crystal	space group	system	functional	remark	calculated min. direct gap [eV]	experiment
In2Na2GeSe6	Cc	-	r2SCANh	-	2.51	optical gap 2.47 eV (at an unstated temperature)
Nd2Te3	Pnma	-	vdW-DF2	4f levels left out	0.28	Nd2Te3 (Th3P4 type, I-43d): band gap 0.6 eV
Pb2NbO8Se2Cl	P21	-	vdW-DF2	-	2.44	-
monoclinic NiP2	-	-	revPBE	-	0.41	optical gap 0.73 eV (300 K, direct)
LBO (LiB3O5)	-	-	DFT (LDA)	-	6.39	band gap 7.78 eV (298 K, direct)
cerussite (PbCO3)	Pnma	-	optB88-vdW	-	3.36	band gap 4.4 eV
Cr2Sr3O8	R-3m	-	PBE0	-	3.15	-
stephanite (Ag5SbS4)	-	structure from r2SCAN relaxation	DD-r2SCANH with spin-orbit coupling	-	1.67	band gap 1.6 eV (stephanite)
rutile GeO2	-	-	r2SCAN0	-	5.43	band gap 4.68 eV (rutile, 10 K, optical absorption)
ZnS2	Pa-3	on the r2SCAN structure	G₀W₀@HSE06	-	3.38	-
perovskite ScGdO3	-	structure from r2SCAN relaxation	hybrid DFT (HSE06)	-	6.18	-
V4Ba2Te3O18	C2/c	structure from r2SCAN relaxation	PBE0	-	4.99	-
LuNaS2	R-3m	structure from r2SCAN relaxation	r2SCAN0	-	5.33	-
AlPrO3	R-3c	-	BLYP	4f levels left out	4.27	-
In2La2BaSe7	Pbam	after r2SCAN+rVV10 structural relaxation	evGW0	-	2.02	-
CaTaO2N	Pmc21	-	HSE06+D3	-	2.66	CaTaO2N (Pnma): optical gap 2.4 eV (powder, diffuse reflectance onset)